optB88-vdW gives baddeleyite-type TiO$_{2}$ a calculated smallest direct gap of 2.261 eV. Measurements on TiO2 (anatase, I41/amd) find a smallest direct gap of 3.98 eV (experiment quoted from earlier work).
PBE gives RbVO$_{2}$ (P4/mmm, #123) a magnetic moment of 0.50 μB per atom.
LDA predicts that W2C (P-31m) has a density of states within about 0.2 eV of the Fermi level of 0.560 states/eV per atom.
PBEsol gives wurtzite MgO (-2.4% uniaxial strain along [1-100]) a calculated smallest direct gap of 3.473 eV. Experimentally, unstrained MgO (Fm-3m) has a band gap of 7.8 eV.
MACE-MPA-0 (machine-learned potential) gives Sr$_{2}$TiNbO$_{6}$ (P4/mmm, #123) (remark: without LO-TO splitting) a highest zone-center phonon of 562 cm⁻¹.
PBEsol predicts that ScCuS$_{2}$ (P3m1, #156) has a volume of 17.6 Å³ per atom. As measured, ScCuS2 (P3m1) has a volume of 18.40 Å³/atom (diffraction).
PET-OMAD-S (machine-learned potential) predicts that rock-salt ZrN has a shear modulus (Hill average) of 134.1 GPa, a Young's modulus (Hill average) of 339.1 GPa, an elastic constant C11 of 530.4 GPa, an elastic constant C12 of 94.76 GPa, an elastic constant C44 of 95.86 GPa and a Poisson's ratio (Hill average) of 0.265. Experimentally, ZrN (Fm-3m) has a shear modulus of 157 GPa (cubic rocksalt), a Young's modulus of 510 GPa (fcc), a C11 of 471 GPa (295 K, neutron scattering), a C12 of 88 GPa (rock salt), a C44 of 138 GPa (295 K, neutron scattering) and a Poisson's ratio of 0.26.
PBEsol gives GeTe (F$\bar{4}$3m, #216) (remark: doubtful: it includes the strain energy of another functional's geometry) an energy relative to the rocksalt structure of 361.3 meV/atom.
MACE-MPA-0+D3(BJ) (machine-learned potential) predicts that In$_{2}$Ga$_{2}$SbAs$_{3}$ (Pm, #6) has a shear modulus (Hill average) of 24.18 GPa and a Young's modulus (Hill average) of 63.55 GPa.
LDA gives an atomically thin sheet of Ge$_{2}$Se$_{3}$S (on the lattice of Sn2Se3S) an electron affinity of 6.22 eV.
PBEsol predicts that NaLaTi$_{2}$O$_{6}$ (I$\bar{4}$2m, #121) (+2.4% biaxial strain in the (001) plane, other dimensions held) (remark: without LO-TO splitting) has a highest zone-center phonon of 775 cm⁻¹.
PBE+D3 predicts that SnNCl (P3m1, #156) has a volume of 18.8 Å³ per atom.